FeCoPd2P2 (P-4m2), Cl substituting for P, 1 in 8 | mBEEF | near-Fermi-level density of states (DOS, window half-width ≈ 0.4 eV) 0.442 states/eV per atom
Mg3Cd4ZnO8 (Pmm2), neutral Cd vacancy (site 2 of 3), 32-atom cell, from the pure elements | AM05 (remark: doubtful: it includes the strain energy of another functional's geometry) | defect formation energy 3.91 eV
Ba1 Pt4 Si4 (I4/m) | MS0 (remark: doubtful: it includes the strain energy of another functional's geometry) | formation enthalpy -0.76 eV/atom
Y8Sn5Bi (I-4), neutral Sn vacancy (site 2 of 2), 28-atom cell | v2-sregTM | near-Fermi-level density of states (DOS, window half-width ≈ 0.4 eV) 0.818 states/eV per atom
As1 Fe1 H1 Li1 O5 (P-1), Mg incorporated on the Li sublattice, 1 out of 4 | r2SCAN+rVV10 (remark: not the ground state) | total spin magnetic moment of the cell 19 Bohr magnetons | maximum local spin moment 4.037 Bohr magnetons
Hf1 In3 Sc2 (P4/mmm), (110) surface plane, 8.9 Å thick film | r2SCAN+rVV10 | near-Fermi-level density of states (DOS, window half-width ≈ 0.2 eV) 0.850 states/eV per atom
delafossite AgAlO2 (R-3m), Mo incorporated on the Al sublattice, 1 out of 7 | PBEsol | total spin magnetic moment of the cell 2.969 Bohr magnetons
Al1 Pd6 Y1 (P4/mmm), neutral H interstitial, pure-element reservoirs, 32-atom supercell | HSE06 (remark: doubtful: it includes the strain energy of another functional's geometry) | defect formation energy -0.63 eV
In5 Ni1 Pd6 (Immm), (001) surface plane, 6.5 Å thick film | LDA (remark: doubtful) | E_vac − EF 4.45 eV
Mo8 Pt3 W1 (P2/m), neutral Pt vacancy (next to 10 Mo and 2 W), 24 atoms per supercell | r2SCAN+D3(BJ) | near-Fermi-level density of states (DOS, window half-width ≈ 0.4 eV) 0.863 states/eV per atom
Cu3P2O8 (R3) | PBEsol (remark: not the ground state) | maximum local spin moment 0.622 Bohr magnetons [expt.: Cu3P2O8 (P-1): ordered moment 0.68 μB (for Cu)]
In1 Li1 Se2 (I4_1/amd), Te incorporated on the Se sublattice, 1 out of 16 | WC | calculated energy gap between occupied and unoccupied states 0.174 eV
ReB2-type RuB2 (P6_3/mmc), (10-10) surface plane, 5.0 Å thick film | PBEsol (remark: doubtful) | near-Fermi-level density of states (DOS, window half-width ≈ 0.2 eV) 0.322 states/eV per atom
Hf4 In5 Mg1 (P4/mmm), (101) surface plane, 6.1 Å thick film | r2SCAN | mean nearest-neighbour distance 3.004 Å | distance between the top and bottom atomic planes of the slab 6.680 Å | shortest interatomic distance 2.971 Å
C3 Ge5 (I-42m) | BEEF-vdW | calculated energy gap 0.30 eV
Ge2 Ti1 Zr2 (P4/mbm), neutral Zr vacancy, pure-element reservoirs, 30-atom supercell | SevenNet-l3i5 (machine-learned potential) | defect formation energy 2.97 eV